NaCaLuH₆ (space group P6̄), (112̄0) plane strained biaxially by +1.6%, remaining dimensions unchanged / HSE06 (remark: doubtful) / electron band mass: 1.02 m_0
Ba₂SrZr₂TiO₉ (space group P3̄m1) / r2SCAN / theoretical VBM–CBM gap: 3.04 eV
Co3NiCu2 (space group P4mm) / revTPSS / D(E) averaged from about 0.2 eV below to about 0.2 eV above E_F: 0.931 states/eV per atom / spin polarisation in the vicinity of the Fermi level: -66.26 % / largest single-site spin moment (m_max): 1.725 Bohr magnetons
ε-Fe2N-type W₂C / HSE12s / theoretical VBM–CBM gap: 0.00 eV; vs experiment: W2C (hexagonal): band gap 0 eV (a metal, no gap)
Ba₂SrAu₃In₉ (space group Fmm2) / HSE06 / D(E) averaged from about 0.4 eV below to about 0.4 eV above E_F: 0.360 states/eV per atom
Sr₂PbO₄ (space group P2₁/c) / r2SCAN / cell volume per atom: 17.2 A^3/atom; vs experiment: Sr2PbO4 (Pbam): volume 15.47 Å³/atom (diffraction)
BaEuIrZn₆ (space group P3m1) / BEEF-vdW / D(E) averaged from about 0.2 eV below to about 0.2 eV above E_F: 0.583 states/eV per atom / spin polarisation in the vicinity of the Fermi level: 17.86 % / largest single-site spin moment (m_max): 6.583 Bohr magnetons
ZnSn₂O₅ (space group C2/c) / GAM (remark: doubtful: it includes the strain energy of another functional's geometry) / enthalpy of formation: -1.36 eV per atom
ScHfIn (space group P4/nmm) / PET-MAD-S 1.6 (machine-learned potential) / C44: 22.84 GPa / Poisson's ratio (Hill): 0.304 / polycrystalline longitudinal sound velocity: 3.721 km s⁻¹ / aggregate shear-wave velocity V_S: 1.973 km s⁻¹ / θ_D^el: 228.8 K
BiVH₆ (space group R3̄) / PBEsol / cell volume per atom: 10.0 A^3/atom
Cd₈S₃O₂SeTe₂ (space group Pmm2) / r2SCAN / cell volume per atom: 25.4 A^3/atom
cubic antiperovskite Ca₃GeO (space group Pm3̄m), under biaxial strain of +1% in the (001) plane / PBEsol / R(589 nm): 38.19 % / real part of the complex refractive index at 589 nm: 3.308 / imaginary part of the refractive index at 589 nm: 1.688 / real part of the complex refractive index at 193 nm: 1.125 / imaginary part of the refractive index at 193 nm: 1.639